Calculated properties

In the lab, V2HfO7 (Pa-3) shows a = 8.753 Å (diffraction). With DFT-PBEsol, we obtain for cubic V2HfO7 (Pa-3) a lattice constant a of 8.868 Å, a density of 3.737 g/cm³, a mean distance to the nearest neighbour of 1.733 Å, a shortest distance from V to its first shell of neighbours of 1.690 Å and a longest distance from V to its first shell of neighbours of 1.760 Å. Calculations on a 2D form of hafnium zirconium sulfide (Hf2ZrS6) with DFT-PBEsol yield a lattice constant a of 3.606 Å, a lattice constant b of 18.73 Å, a mean distance to the nearest neighbour of 2.528 Å, a height between the outermost atoms of 2.899 Å, a shortest distance from Zr to its first shell of neighbours of 2.546 Å and a longest distance from Zr to its first shell of neighbours of 2.552 Å. In experiments on NaTcO4 (I41/a) at ambient pressure, a = 5.295, c = 11.747 Å (single crystal, 100 K, single-crystal X-ray diffraction). Calculations on sodium technetium oxide (NaTcO4) (I41/a) (P = 3 GPa) with DFT-r2SCAN yield a lattice constant a of 5.169 Å, a lattice constant c of 11.40 Å, a density of 4.031 g/cm³, a mean distance to the nearest neighbour of 1.836 Å and a mean distance from the Na site to its 8 nearest neighbours of 2.468 Å. In experiments on Sr2GaTaO6 (I4/m), a = 5.577 Å (X-ray powder diffraction). With DFT-PBEsol, we obtain for Sr2GaTaO6 (I4/m) a lattice constant a of 5.541 Å, a lattice constant c of 7.932 Å, a density of 7.116 g/cm³ and a mean distance to the nearest neighbour of 2.103 Å. Calculations on lanthanum yttrium aluminum oxide (La2YAl3O9) (P-3m1) with DFT-PBE yield a lattice constant a of 5.347 Å, a lattice constant c of 6.541 Å, a density of 6.066 g/cm³ and a mean distance to the nearest neighbour of 2.040 Å. Experiment gives unstrained TiCaO3 (Pnma) a density of 3.98 g/cm³ (298 K). Experiment gives unstrained TiCaO3 (tetragonal I4/mcm) a = 5.498, c = 7.783 Å (high-temperature phase, above 1498 K transition). With DFT-r2SCAN, we obtain for tetragonal TiCaO3 (ε_[110] = -1%, uniaxial) a lattice constant a of 5.349 Å, a lattice constant c of 7.816 Å, a density of 4.038 g/cm³, a mean distance to the nearest neighbour of 2.041 Å, a shortest distance from O to its first shell of neighbours of 1.934 Å and a longest distance from O to its first shell of neighbours of 1.954 Å. Calculations on CrAgSiO4 (Pnma) with PBE+U yield a lattice constant a of 10.71 Å, a lattice constant b of 5.959 Å and a lattice constant c of 5.121 Å. In experiments on WN (P-6m2), a = 2.893, c = 2.826 Å (delta, hexagonal) and the density is 15940 kg/m³, or 15.94 g/cm³ (hexagonal). With DFT-PBEsol, we obtain for δ-WN a lattice constant a of 2.847 Å, a lattice constant c of 2.878 Å, a density of 16.26 g/cm³, a mean distance to the nearest neighbour of 2.185 Å, a shortest distance from W to its first shell of neighbours of 2.185 Å and a longest distance from W to its first shell of neighbours of 2.185 Å. Calculations on intermetallic Fe3Co2Ni (P4/mmm) (-3.6% equibiaxial strain in (001)) with DFT-PBEsol yield a lattice constant a of 2.746 Å, a lattice constant c of 8.829 Å, a density of 8.580 g/cm³, a mean distance to the nearest neighbour of 2.429 Å, a shortest distance from Co to its first shell of neighbours of 2.416 Å and a longest distance from Co to its first shell of neighbours of 2.978 Å. With DFT-PBE, we obtain for CuPt-ordered InGaSb2 (R3m) (+1% uniaxial strain along [0001]) a lattice constant a of 4.536 Å, a lattice constant c of 22.54 Å, a density of 5.311 g/cm³, a mean distance to the nearest neighbour of 2.749 Å, a shortest distance from Sb to its first shell of neighbours of 2.706 Å and a longest distance from Sb to its first shell of neighbours of 2.883 Å. Calculations on a 2D form of ordered Hf0.5Zr0.5Se2 with DFT-PBEsol yield a lattice constant a of 3.729 Å, a lattice constant b of 6.445 Å, a mean distance to the nearest neighbour of 2.658 Å, a height between the outermost atoms of 3.155 Å, a shortest distance from Se to its first shell of neighbours of 2.652 Å and a longest distance from Se to its first shell of neighbours of 2.677 Å. With DFT-PBEsol, we obtain for MgNa2GeO4 (C2/m) (+1.5% equibiaxial strain in (001)) a lattice constant a of 10.97 Å, a lattice constant b of 3.034 Å, a lattice constant c of 5.151 Å, a density of 4.075 g/cm³, a mean distance to the nearest neighbour of 2.045 Å and a shortest distance from Ge to its first shell of neighbours of 1.879 Å. With DFT-r2SCAN, we obtain for ordered Ta5Ge1.5Si1.5 (Fmm2) (ε_[100] = +1%, uniaxial) a lattice constant a of 9.396 Å, a lattice constant b of 11.94 Å, a lattice constant c of 9.279 Å, a density of 13.47 g/cm³, a mean distance to the nearest neighbour of 2.601 Å and a shortest distance from Ta to its first shell of neighbours of 2.561 Å. Calculations on ordered Sn1.5Ge0.5SiN4 (C2) (ε_[010] = +1.6%, uniaxial) with DFT-PBE yield a lattice constant a of 9.800 Å, a lattice constant b of 7.314 Å, a lattice constant c of 6.834 Å, a density of 5.567 g/cm³, a mean distance to the nearest neighbour of 1.824 Å and a shortest distance from Ge to its first shell of neighbours of 1.911 Å. With DFT-PBE, we obtain for a 2D form of NbSSe a lattice constant a of 3.407 Å, a mean distance to the nearest neighbour of 2.523 Å, a height between the outermost atoms of 3.231 Å, a shortest distance from Se to its first shell of neighbours of 2.620 Å and a longest distance from Se to its first shell of neighbours of 2.620 Å. With PBE+U, we obtain for manganese silver oxide (Mn3AgO4) (R-3c) a lattice constant a of 7.412 Å and a lattice constant c of 12.06 Å.